Calculated properties

1. Cu3 Li1 Mg1 S7 Si2 (space group Cc), (010)-oriented surface: r²SCAN surface formation energy 0.4 J/m2
2. C2 Hf3 Hg2 N2 Zr2 (space group R-3m): r²SCAN V/N 15 Å³/atom
3. C11 Mo2 Nb10 (space group Cm): r²SCAN net magnetic moment μ 0.0 μ_B/atom
4. P32 Pd1 Zn15 (space group P1), neutral V<sub>Zn</sub> center, at the Zn-rich extreme: r²SCAN formation energy 2.5 eV
5. Co1 Ga2 (space group P4/mmm), dilute limit of U doping: r²SCAN E<sub>sol</sub>(U) at the solubility limit 1.89 eV
6. Mg2Ta2Mo3Si2N10 (space group C2/m): r²SCAN bulk modulus 140 GPa
7. CaCo2Pt10Sn3 (space group P4/mmm): r²SCAN calculated density 15.96 g cm⁻³, energy above the convex hull of competing phases 75 meV atom⁻¹, cohesive energy (E<sub>coh</sub>) 5.30 eV/atom, DOS at the Fermi level 0.30 per eV per atom
8. Bi1 O3 Y3 (space group C2/m), Cr<sub>Y</sub> center: r2SCAN, against HSE06's band edges depth of the deepest CTL from the closest band edge 0.23 eV
9. KTi6O4N4 (space group P21/m): r²SCAN net magnetic moment μ 0.0 μ_B/atom
10. Mn2 Pd1 (space group Immm): r²SCAN bulk modulus 115 GPa
11. N4 Ni1 O6 (space group Pc): r2SCAN+U+rVV10 calculated density 2.41 g cm⁻³, energy above the convex hull of competing phases 27 meV atom⁻¹
12. Ba15V32O77(AsO3)2(SeO3)15 (space group Pm): r²SCAN energy above the convex hull of competing phases 12 meV atom⁻¹
13. Ga6 Li3 N7 (space group R-3m), (0001)-oriented surface: r²SCAN surface formation energy 0.7 J/m2
14. Ir3 Sc4 Tl2 (space group I4/mmm): r²SCAN net magnetic moment μ 0.0 μ_B/atom
15. Ca1 Sb4 V3 (space group Fmmm): PBEsol calculated density 7.11 g cm⁻³, energy above the convex hull of competing phases 17 meV atom⁻¹, DOS at the Fermi level 0.78 per eV per atom
16. Ge6 Sb1 Sc3 Te12 (space group P-1): r2SCAN+rVV10 computed bandgap energy 0.8 eV
17. As4 Si27 (space group I-43m), (100)-oriented surface: r²SCAN surface formation energy 1.4 J/m2
18. Cu2 Ni1 S4 Si1 (space group Fmm2), (100)-oriented surface: r²SCAN surface formation energy 0.7 J/m2
19. Ga2 In1 Ti6 (space group C2/m): r²SCAN ΔH<sub>f</sub> -0.4 eV/atom
20. HfTi5C4N2 (space group P3m1), (01-14) surface: r²SCAN non-dissociative NH<sub>3</sub> adsorption energy with the r2SCAN functional -1.03 eV
21. Föppl-structure lithium peroxide: r²SCAN bulk modulus 81 GPa [experimental value: bulk modulus = 94.77 GPa (powder, synchrotron XRD in a diamond anvil cell to 57 GPa)]
22. Ba4Nb2O9 (space group P63/m): r²SCAN ΔH<sub>f</sub> -3.1 eV/atom
23. Mg2 Mo2 N10 Si2 Ta3 (space group R3m): r²SCAN V/N 10 Å³/atom
24. B2 Co6 Ge1 (space group Immm): r²SCAN calculated density 8.59 g cm⁻³, energy above the convex hull of competing phases 64 meV atom⁻¹, cohesive energy (E<sub>coh</sub>) 5.04 eV/atom, DOS at the Fermi level 0.69 per eV per atom
25. Hf1 Ru1 Sb1 (space group F-43m): r²SCAN bulk modulus 154 GPa
26. Pd1 Pt1 Si2 (space group Pmn2<sub>1</sub>): r²SCAN ΔH<sub>f</sub> -0.6 eV/atom
27. Ag2 Al1 Zr2 (space group P4/mbm): r²SCAN calculated density 7.13 g cm⁻³, energy above the convex hull of competing phases 195 meV atom⁻¹, cohesive energy (E<sub>coh</sub>) 4.22 eV/atom, DOS at the Fermi level 0.67 per eV per atom
28. FeGa2S4 (space group I-4): r²SCAN maximum local magnetic moment 3.30 μB, magnetization 0.00 T, energy gain of the FM state over the most stable alternative spin configuration -3 meV per magnetic atom
29. MnFe6Al (space group Cmmm): r²SCAN V/N 12 Å³/atom
30. Ru2VGa (space group Fm-3m), (111) surface: r²SCAN surface formation energy 3.1 J/m2
31. KBa7Fe3GeS16 (space group Pm), neutral S vacancy, S-rich: r2SCAN+rVV10 formation energy 0.5 eV
32. BaNd2Ir2H12Te (space group C2/m): r²SCAN calculated density 6.93 g cm⁻³, energy above the convex hull of competing phases 8 meV atom⁻¹